- Cu2SnS3 (space group Cc), +2.4% biaxial strain in the (001) plane, other dimensions held: r2SCAN meta-GGA energy difference ΔE with respect to the unstrained lattice 11.23 meV atom⁻¹, mean in-plane stress σ∥ (positive = tensile) 3.789 GPa
- cementite-type Co3C: DFT (PBEsol) mean atomic volume 9 Å³/atom
- Mg2Zn5STe6 (space group R3m): DFT (PBE) electron effective mass 0.16 m_0
- Ni3Fe (space group I4/mmm): BLYP (remark: doubtful: it includes the strain energy of another functional's geometry) enthalpy of formation -0.1 eV/atom
- Si3C5, 2D sheet, +1.6% biaxial strain in its plane: r2SCAN meta-GGA energy difference ΔE with respect to the unstrained lattice 8.118 meV atom⁻¹, average in-plane stress (tensile positive) 4.473 N/m
- YScAlN3 (space group P3m1), +2.4% uniaxial strain along [1-100], other dimensions held: GW (G0W0 from LDA) calculated lowest direct bandgap 2.425 eV
- Ta3Nb2P5 (space group Cm): DFT (PBEsol) crystal density 9.466 g/cm3, mean NN distance 2.518 Å, unit-cell parameter a 14.44 Å, b lattice parameter 3.283 Å, length of lattice vector c 6.587 Å, conventional unit cell angle β 97.06 °
- RuP2 (space group Pnnm), on the lattice of RuAs2: DFT (PBEsol) B0 93 GPa
- Sr2BiNbO6 (space group P4/mmm): MACE-MPA-0 (machine-learned potential) lowest zone-centre optic mode frequency (negative when imaginary) -174.6 cm⁻¹
- CuFeOTe (space group P4/nmm), +1.2% biaxial strain in the (001) plane: rev-vdW-DF2 mean atomic volume 18 Å³/atom
- Ti3WSi8 (space group Amm2): DFT (PBE) enthalpy of formation -0.4 eV/atom
- diamond cubic Si (space group Fd-3m): DFT (PBE) calculated lowest direct bandgap 2.548 eV [experiment: smallest direct gap 3.35 eV (diamond, 0 K, at zone centre)]
- MgPdF4 (space group Cmmm), +1% biaxial strain in the (010) plane: DFT (PBE) unit-cell parameter a 6.810 Å, b lattice parameter 6.725 Å, length of lattice vector c 3.416 Å, crystal density 4.388 g/cm3, mean NN distance 2.057 Å, shortest F nearest-neighbour distance 2.001 Å
- wurtzite AlN (space group P63mc): HSE06@PBE calculated lowest direct bandgap 5.526 eV [experiment: band gap 6.0 eV (direct)]
- pyrite-type PdSe2, at 3 GPa: DFT (PBEsol) mean atomic volume 19 Å³/atom [experiment: PdSe2 (Pbca) at ambient pressure: volume 21.20 Å³/atom (diffraction)]
- Ga3AlP3As (space group R3m), +3% biaxial strain in the (0001) plane, other dimensions held: DFT (PBEsol) energy difference ΔE with respect to the unstrained lattice 21.39 meV atom⁻¹, mean in-plane stress σ∥ (positive = tensile) 5.259 GPa
- InGaSeTe (space group R3m): LDA (VWN) (remark: doubtful: the gap is so narrow that the bands may be crossed or inverted) calculated band-gap energy 0.1 eV
- WMoS2Te2, sheet: DFT-LDA (remark: doubtful) E_vac − E_VBM 4.6 eV
- hexagonal La2O3 (space group P-3m1): SevenNet-l3i5 (machine-learned potential) mean atomic volume 17 Å³/atom [experiment: La2O3 (Ia-3): volume 18.62 Å³/atom (diffraction)]
- TiZrS4 (space group P3m1), -1.5% uniaxial strain along [11-20]: PBE+D3(BJ) mean atomic volume 20 Å³/atom
- WAsBr (space group P-6m2): r2SCAN meta-GGA density of electronic states g(E) within roughly 0.2 eV on either side of the Fermi level 0.685 states/eV per atom
- GaB4N5 (space group R3m), -1% biaxial strain in the (10-10) plane: GFN1-xTB (tight binding) electron effective mass 3.31 m_0
- tetragonal HfH2: DFT (PBE) ρ0λ within the basal plane 19.49 10⁻¹⁶ Ω m², ρ0 × λ (∥ c) 17.95 10⁻¹⁶ Ω m²
- GeBiSb3Te7 (space group P3m1), -4.5% biaxial strain in the (11-20) plane: rev-vdW-DF2 strain component in the direction normal to (11-20) 2.905 %
- VTaCSi (space group R3m), +1.2% biaxial strain in the (0001) plane: DFT (PBE) density of electronic states g(E) within roughly 0.2 eV on either side of the Fermi level 0.876 states/eV per atom, mean Fermi velocity ⟨vF⟩ 3.549 10⁵ m/s, energy difference ΔE with respect to the unstrained lattice 2.359 meV atom⁻¹, mean in-plane stress σ∥ (positive = tensile) 2.686 GPa
- BaSrHf2O6 (space group Fm-3m): DFT (PBEsol) electron effective mass 0.46 m_0
- fcc Au: DFT (PBEsol) crystal density 19.28 g/cm3, mean NN distance 2.884 Å, unit-cell parameter a 4.079 Å, average Au-site bond length (12 nearest neighbors) 2.884 Å [experiment: density 19.32 g/cm³ (cast), a = 4.08 Å (fcc)]
- IrNiSi2 (space group Pmn21): DFT (PBE) density of electronic states g(E) within roughly 0.2 eV on either side of the Fermi level 0.180 states/eV per atom
- TaTi4C5 (space group I4/mmm), +0.8% biaxial strain in the (100) plane: r2SCAN meta-GGA calculated band-gap energy 0.0 eV
- ZrTi3Si8 (space group Amm2), +1.6% uniaxial strain along [010]: r2SCAN meta-GGA calculated band-gap energy 0.0 eV
- BaLa2Cu2O6 (space group I4/mmm): DFT (PBE) density of electronic states g(E) within roughly 0.4 eV on either side of the Fermi level 0.215 states/eV per atom
- Co2PtCu4 (space group R3m), -2.4% biaxial strain in the (0001) plane: EAM (force field) energy difference ΔE with respect to the unstrained lattice 13.51 meV atom⁻¹, mean in-plane stress σ∥ (positive = tensile) -8.021 GPa